Simulation summary

Formula	Space group	System	Theory	Remark	Result	measured
hexagonal MoS2TaTe2	#187	uniaxial [0001] strain of -0.8%	rev-vdW-DF2	-	density of states within about 0.2 eV of the Fermi level 0.737 states/eV per atom; energy relative to the unstrained cell 0.372 meV/atom; uniaxial stress, positive in tension -0.459 GPa	-
L10 GaMn	-	-	PBE	-	density of states within about 0.2 eV of the Fermi level 0.470 states/eV per atom; mean Fermi velocity 5.244 10⁵ m/s; spin polarisation near the Fermi level -27.77 %; largest spin moment on one atom 2.464 μB	-
Mg	I4/mmm	-	r²SCAN	-	density of states within about 0.2 eV of the Fermi level 0.389 states/eV per atom; elastic constant C11 34.38 GPa; elastic constant C12 42.71 GPa; elastic constant C13 36.46 GPa; elastic constant C33 52.64 GPa; elastic constant C44 35.07 GPa	-
rhombohedral CFeS3	#167	-	PBE	-	density of states within about 0.2 eV of the Fermi level 0.396 states/eV per atom	-
rhombohedral Fe4Pd	#166	-	PBEsol	-	density of states within about 0.2 eV of the Fermi level 0.924 states/eV per atom; spin polarisation near the Fermi level -63.40 %; largest spin moment on one atom 2.726 μB	-
S2Se2SnZr	-	isolated sheet	PBE	-	density of states within about 0.2 eV of the Fermi level 0.156 states/eV per atom	-
δ-WN	P-6m2	+1.6% uniaxial strain along [1-100], other dimensions held	PBE	-	density of states within about 0.2 eV of the Fermi level 0.531 states/eV per atom; mean Fermi velocity 6.831 10⁵ m/s; energy relative to the unstrained cell 4.951 meV/atom; uniaxial stress, positive in tension 9.632 GPa	-
hexagonal MoN2Nb	#194	-	PBEsol	-	density of states within about 0.2 eV of the Fermi level 0.332 states/eV per atom	-
tetragonal BaGeNi2Si	#107	-	WC	-	density of states within about 0.2 eV of the Fermi level 0.587 states/eV per atom	-
AuTlSe2	I-4m2	-1% biaxial strain in the (001) plane	r²SCAN	-	density of states within about 0.2 eV of the Fermi level 0.716 states/eV per atom; mean Fermi velocity 4.055 10⁵ m/s; energy relative to the unstrained cell 0.568 meV/atom; mean in-plane stress, positive in tension -0.322 GPa	-
L12 Fe3Ga	-	-	PBE	-	density of states within about 0.2 eV of the Fermi level 0.458 states/eV per atom; mean Fermi velocity 2.797 10⁵ m/s; spin polarisation near the Fermi level -39.67 %; largest spin moment on one atom 2.377 μB	Fe3Ga (Fm-3m): ordered moment 1.7 μB (for Fe)
trigonal NbSSe3W	#156	under biaxial strain of -1% in the (0001) plane	PBE	-	density of states within about 0.2 eV of the Fermi level 0.482 states/eV per atom	-
monoclinic CN3Nb2Ta2	#12	-	AM05	-	density of states within about 0.2 eV of the Fermi level 0.305 states/eV per atom	-
cubic CrHg6	#225	-	BLYP	-	density of states within about 0.2 eV of the Fermi level 0.449 states/eV per atom; spin polarisation near the Fermi level 13.21 %; largest spin moment on one atom 3.806 μB	-
hexagonal close-packed rhodium metal	-	uniaxial [11-20] strain of +1.6%	SCAN	-	density of states within about 0.2 eV of the Fermi level 1.668 states/eV per atom	-
hexagonal titanium nitride	#194	uniaxial [11-20] strain of -2%	BLYP	-	density of states within about 0.2 eV of the Fermi level 0.559 states/eV per atom	-
zinc blende gallium bismuthide	#216	-	rSCAN	-	density of states within about 0.2 eV of the Fermi level 0.068 states/eV per atom	-
Ni3Fe	Fm-3m	-	PBE	doubtful	density of states within about 0.2 eV of the Fermi level 0.999 states/eV per atom; spin polarisation near the Fermi level -56.91 %	-
monoclinic PbSnZn2	#6	-	PBE	-	density of states within about 0.2 eV of the Fermi level 0.399 states/eV per atom; mean Fermi velocity 11.19 10⁵ m/s	-
orthorhombic MoW	#67	under an applied pressure of 6 GPa	LDA	-	density of states within about 0.2 eV of the Fermi level 0.559 states/eV per atom; mean Fermi velocity 7.489 10⁵ m/s	-
cubic Co4MoW	#216	-	WC	-	density of states within about 0.2 eV of the Fermi level 1.702 states/eV per atom; spin polarisation near the Fermi level -8.06 %; largest spin moment on one atom 0.228 μB	-
orthorhombic VWZr	#74	under biaxial strain of +2.4% in the (010) plane, other dimensions fixed	PBE	-	density of states within about 0.2 eV of the Fermi level 1.334 states/eV per atom; energy relative to the unstrained cell 24.52 meV/atom; mean in-plane stress, positive in tension 8.806 GPa	-
trigonal N2TaW	#156	under biaxial strain of +3% in the (11-20) plane, other dimensions fixed	PBE	-	density of states within about 0.2 eV of the Fermi level 0.836 states/eV per atom; mean Fermi velocity 2.489 10⁵ m/s; energy relative to the unstrained cell 43.59 meV/atom; mean in-plane stress, positive in tension 17.34 GPa	-
TiWAl	Fmm2	-2.4% uniaxial strain along [010], other dimensions held	LAK	-	density of states within about 0.2 eV of the Fermi level 0.746 states/eV per atom	-
tetragonal Al2NP	#115	-	PBEsol	doubtful	density of states within about 0.2 eV of the Fermi level 0.099 states/eV per atom	-
hexagonal BeGa	#187	under an applied pressure of 8 GPa	PBE	-	density of states within about 0.2 eV of the Fermi level 0.322 states/eV per atom	-
cubic titanium	#229	under an applied pressure of 2 GPa	r²SCAN	-	density of states within about 0.2 eV of the Fermi level 2.166 states/eV per atom; mean Fermi velocity 3.073 10⁵ m/s; elastic constant C11 94.61 GPa; elastic constant C12 129.7 GPa; elastic constant C44 42.91 GPa	-
Heusler MnNi2Sn	-	under biaxial strain of -2.25% in the (111) plane	PBEsol	-	density of states within about 0.2 eV of the Fermi level 0.646 states/eV per atom; mean Fermi velocity 4.389 10⁵ m/s; spin polarisation near the Fermi level -28.78 %; largest spin moment on one atom 3.412 μB; energy relative to the unstrained cell 13.77 meV/atom; mean in-plane stress, positive in tension -7.351 GPa	-
cubic LaNSc3	#221	-	RPBE	-	density of states within about 0.2 eV of the Fermi level 1.480 states/eV per atom	-
orthorhombic Si2VZr	#31	+3.6% [001]/[010] shear strain	PBEsol	-	density of states within about 0.2 eV of the Fermi level 0.666 states/eV per atom; energy relative to the unstrained cell 6.194 meV/atom; shear stress 3.667 GPa	-
rhombohedral AgTe2V	#166	-	LDA (VWN)	not the ground state	density of states within about 0.2 eV of the Fermi level 0.949 states/eV per atom; mean Fermi velocity 1.691 10⁵ m/s; spin polarisation near the Fermi level 84.71 %; largest spin moment on one atom 1.962 μB	-
tetragonal AlCuFeGa	#99	under an applied pressure of 8 GPa	PBE	-	density of states within about 0.2 eV of the Fermi level 0.426 states/eV per atom; mean Fermi velocity 4.480 10⁵ m/s	-